Computed values

- orthorhombic Au3AgSn2 [Cmcm, No. 63], (010) facet, 7.6 Å thick layer: r2SCAN work function 4.13 eV
- monoclinic Y2Ta2C3 [C2/m, No. 12]: SevenNet-0 (machine-learned potential) (remark: without LO-TO splitting) top optical phonon 602 cm-1
- orthorhombic HfNb11 [Cmmm, No. 65]: PBEsol bulk modulus 171 GPa
- tetragonal RhAuIn4 [P4/mmm, No. 123], (101) facet, 3.7 Å thick layer: BEEF-vdW (remark: doubtful: it includes the strain energy of another functional's geometry) surface energy 0.60 J/m2
- orthorhombic Ta5Co [Cmmm, No. 65]: BEEF-vdW density of states within about 0.2 eV of the Fermi level 0.938 states/eV per atom
- tetragonal Ag4Bi3SbO4S4 [I4mm, No. 107]: r2SCAN+D3(BJ) volume 17.3 Å³/atom
- TiMo2NbTe4Se4 [Pm]: r2SCAN+rVV10 mean distance from Se to its 3 nearest neighbours 2.549 Å, mean distance from Te to its 3 nearest neighbours 2.771 Å
- tetragonal SnTe3 [P4/mmm, No. 123], bismuth at the tin position, 1/8 substitution: WC density of states within about 0.4 eV of the Fermi level 0.463 states/eV per atom
- Ti2Ni-type Hf2Pt: PBEsol energy of formation -0.75 eV/atom
- tetragonal Zr2Ni2GaSb [I-42d, No. 122]: PBEsol (remark: doubtful) hole mass (harmonic mean over directions) 0.712 m_e
- trigonal GaBN2 [P3m1, No. 156]: PBEsol volume 8.6 Å³/atom
- hexagonal YCuIn [P-62m, No. 189], (10-10) facet, 6.4 Å thick layer: PBEsol surface energy 1.51 J/m2
- tetragonal MgRh4Ge6 [I-42m, No. 121], (001) facet, 9.0 Å thick layer: r2SCAN+SOC work function 5.03 eV
- Fe3SnGe, (10-11) film, thickness: approx. 8 Å, indexing: ordered cell, substitution: Os for outermost Fe: PBEsol work function 4.64 eV
- Ba2YMoO6 [Fm-3m]: r2SCAN volume 14.8 Å³/atom
- monoclinic Cd5ZnS2Se4 [Cm, No. 8], neutral sulfur-site vacancy (site 1 of 2), 36-atom supercell, elemental reference states: r2SCAN+rVV10 defect formation energy 3.10 eV
- orthorhombic MgHg2Hf3Ti3Ag3 [Cmm2, No. 35]: PBEsol mean distance from Hg to its 12 nearest neighbours 2.979 Å
- cubic TaRhCoZn [F-43m, No. 216]: r2SCAN density of states within about 0.4 eV of the Fermi level 0.374 states/eV per atom, spin polarisation near the Fermi level 81.14 %, largest spin moment on one atom 1.221 μB
- Mg2Sc2Ag3Zn [P-4m2], neutral Sc vacancy, 32-atom cell: SG4 density of states within about 0.4 eV of the Fermi level 0.616 states/eV per atom
- tetragonal Mg4Zr5 [I4/mmm, No. 139], (100) facet, 18.8 Å thick layer: vdW-DF3-opt1 (remark: doubtful: it includes the strain energy of another functional's geometry) surface energy 1.62 J/m2
- monoclinic BaGaP2O8 [C2/m, No. 12]: r2SCAN+SOC density of states within about 0.4 eV of the Fermi level 0.683 states/eV per atom
- η-Ti3N2 [R-3m]: r2SCAN energy of formation -1.68 eV/atom
- trigonal HgAsP [P3m1, No. 156], (11-20) facet, 7.0 Å thick layer: HSE06 theoretical smallest direct gap 0.719 eV
- Tl2Cu2SnSe4 [Fmm2], (110) surface, 16.0 Å film: LDA (remark: doubtful: it includes the strain energy of another functional's geometry) surface energy 0.25 J/m2
- orthorhombic Co5Ni2Ga [Amm2, No. 38], silicon at the gallium position, 1/4 substitution: r2SCAN+rVV10 density of states within about 0.4 eV of the Fermi level 0.777 states/eV per atom, spin polarisation near the Fermi level -59.21 %, net spin moment of the cell 38.53 μB, largest spin moment on one atom 1.982 μB
- trigonal ordered In0.25Ga0.5Al0.25Se [P3m1, No. 156], zinc at the aluminum position (next to 1 In and 3 Se), 1/6 substitution: LDA (remark: doubtful: it includes the strain energy of another functional's geometry) substitution energy 0.77 eV
- MgYPt2 [Fm-3m], neutral Y-on-Pt antisite, 32-atom cell: r2SCAN mean outward shift of the defect site's first shell of neighbours 0.181 Å, largest shift of a host atom 0.189 Å
- tetragonal zircon bismuth vanadate: r2SCAN volume 14.3 Å³/atom; vs experimental value: volume 14.63 Å³/atom (diffraction)
- W3Mo3Ni2 [P4mm], neutral Ni-on-Mo antisite (next to 6 Mo, 4 Ni and 2 W), 32-atom cell, from the pure elements: MACE-MPA-0 (machine-learned potential) defect formation energy -0.16 eV
- monoclinic Sc4Cu3AuGa4 [Pm, No. 6]: TM density of states within about 0.4 eV of the Fermi level 0.561 states/eV per atom
- CuAu-type NiPt, tungsten at the nickel position, 1/16 substitution: PBEsol+DMFT largest lasting moment of a d shell in the paramagnet 0.392 μB, largest instantaneous moment of a d shell 1.067 μB
- trigonal ordered Ta0.5Nb0.5WSe4 [P3m1, No. 156], molybdenum at the tungsten position (site 2 of 2), 1/8 substitution: MACE-MPA-0 (machine-learned potential) (remark: doubtful: it includes the strain energy of another functional's geometry) substitution energy -0.26 eV